Formula & Space group & Case & Method & Result & measured \\
\hline
TiAu$_4$ & No. 62 & (001) in-plane biaxial strain of +0.75% & MACE-MPA-0 (machine-learned potential) & strain energy E$_s$ 1.289 meV/atom; average in-plane stress (tensile positive) 1.576 GPa & - \\
NpIn$_3$ & No. 221 & - & DFT-LDA & Voigt–Reuss–Hill shear modulus 50.33 GPa; E$_{VRH}$ 125.3 GPa; largest atomic spin magnetic moment 3.789 μB; polycrystalline Poisson's ratio ν (Hill average) 0.245; polycrystalline longitudinal sound velocity 3.756 km s⁻¹; shear sound speed (polycrystalline) 2.182 km s⁻¹ & ordered moment 1.5 μB (for Np, 4 K, Mössbauer spectroscopy) \\
Li$_2$MnZrSe$_4$ & No. 10 & (001)-layered antiferromagnetic order & DFT (r2SCAN) & total magnetic moment per atom 0.0 μ_B/atom & - \\
TiRhPdGa & No. 216 & using the MnRhPdGa cell parameters & PBEsol+SOC & electronic density of states near the Fermi level (within about 0.2 eV) 0.860 states/eV per atom & - \\
AuNiSn & No. 189 & (11$\bar{2}$0) in-plane biaxial strain of -0.8% & DFT (PBEsol) & atomic volume 16 Å³ per atom & - \\
Al$_4$BP$_5$ & No. 119 & - & DFT (r2SCAN) & bulk modulus B$_0$ 99 GPa & - \\
Ag$_2$SiSeTe$_2$ & No. 36 & - & DFT (r2SCAN) & CBM effective mass 0.13 m₀ & - \\
Ir$_2$Pt$_3$Ni$_2$ & No. 160 & - & MACE-MPA-0 (machine-learned potential) & C$_{44}$ 78.96 GPa; polycrystalline Poisson's ratio ν (Hill average) 0.333; polycrystalline longitudinal sound velocity 4.703 km s⁻¹; shear sound speed (polycrystalline) 2.355 km s⁻¹; Debye characteristic temperature from elastic data 325.2 K & - \\
TiWS$_3$Se & No. 160 & - & HSE06+D3(BJ) & electronic density of states near the Fermi level (within about 0.2 eV) 0.195 states/eV per atom & - \\
PbZrO$_3$ & No. 148 & - & DFT (r2SCAN) & CBM effective mass 1.01 m₀ & - \\
ordered Sn$_{0.125}$Ge$_{0.125}$Si$_{0.75}$ & No. 5 & C2-ordered & DFT (PBEsol) & formation enthalpy 0.1 eV/atom & - \\
Zr4GaSi & I422 & - & DFT (r2SCAN) & electronic density of states near the Fermi level (within about 0.2 eV) 0.703 states/eV per atom & - \\